monoclinic HfVSi2O7 [C2], pressure: 1.5 GPa
functional: PBEsol
volume per atom: 11.4 Å3/atom

rhombohedral SrPH [R3m]
functional: PET-OMat-S (machine-learned potential)
volume per atom: 21.0 Å3/atom

m-HfO2
functional: r2SCAN
calculated direct gap E_g,dir: 4.665 eV
expt.: smallest direct gap 5.61 eV (monoclinic, powder, 300 K, diffuse reflectance)

stannite Ag2CdSnSe4, under biaxial strain of +3% in the (110) plane
functional: PET-OMat-S (machine-learned potential)
volume per atom: 29.9 Å3/atom

HfTaNbC2 [Imm2], +2% biaxial strain in the (001) plane, other dimensions held
functional: MACE-MPA-0 (machine-learned potential)
elastic strain energy: 17.24 meV per atom
mean in-plane stress (negative in compression): 9.601 GPa

tetragonal AgAu2In [P4/mmm]
functional: SCAN
calculated E_g: 0.00 eV

tetragonal SmIr2Sn2 [I4/mmm]
functional: PBEsol+SOC
N(E) within ~0.2 eV of E_F: 2.076 states/eV per atom
maximum local spin moment: 5.422 Bohr magnetons
magnitude of the largest atomic orbital magnetic moment: 1.811 Bohr magnetons

orthorhombic CuCN2 [Cmcm], at the lattice parameters of NiCN2
functional: PBEsol
N(E) within ~0.4 eV of E_F: 0.535 states/eV per atom

rhombohedral MoSe2 [R-3m]
functional: rVV10
volume per atom: 21.0 Å3/atom

monoclinic Ag3InGa2O6 [C2/m]
functional: r2SCAN+D4
average electron effective mass: 0.33 m_0

tetragonal Ba3GaO4F [I4/mcm]
functional: PBEsol
remark: doubtful
harmonic mean of the directional hole effective masses: 2.712 m_0

hexagonal TiSi2C3 [P63mc]
functional: r2SCAN
formation energy: -0.26 eV atom⁻¹

orthorhombic In2S [Cmcm], under biaxial strain of -3% in the (001) plane
functional: PET-OMat-S (machine-learned potential)
elastic strain energy: 12.40 meV per atom
mean in-plane stress (negative in compression): -2.798 GPa

orthorhombic Ra3SrS4 [Cmmm]
functional: LDA
formation energy: -2.10 eV atom⁻¹

Li2HfCl6 [P-31m], on the lattice of Li2HfBr6
functional: HSE06+D3
mean NN distance: 2.508 Å
avg. NN distance at the Cl site (3 neighbors): 2.604 Å

tetragonal Sc5Ni3 [P4/mmm]
functional: r2SCAN
bulk modulus B: 84 GPa

Ti2MoPt [Fm-3m]
functional: TM
volume per atom: 15.2 Å3/atom

3R beta-CuCNS, uniaxial strain ∥ [11-20]: +1%
functional: r2SCAN
static k value: 5.3

monoclinic Tl2HfCl2Br4 [C2/m]
functional: MVS
average electron effective mass: 1.44 m_0

hexagonal Ca3Al4Cd2 [P-62m]
functional: PBEsol
remark: doubtful
N(E) within ~0.2 eV of E_F: 0.436 states/eV per atom

Ag3SF [R3]
functional: PBEsol
harmonic mean of the directional hole effective masses: 0.857 m_0
G_Hill: 13.45 GPa
VRH Young's modulus: 37.46 GPa
single-crystal elastic constant C11: 82.69 GPa
single-crystal elastic constant C12: 54.23 GPa

tetragonal NaAlTe2 [I-42d]
functional: PBEsol
formation energy: -0.63 eV atom⁻¹

rhombohedral CsZnSb [R3m]
functional: LDA
calculated E_g: 0.30 eV

Ir4SbAs3Se4 [R3]
functional: r2SCAN
harmonic mean of the directional hole effective masses: 0.455 m_0
maximum zone-centre phonon frequency ω_max of the modelled cell: 270.4 cm-1
energy relative to the composition-weighted average of IrSbSe and IrAsSe in their P213 forms: 23.96 meV per atom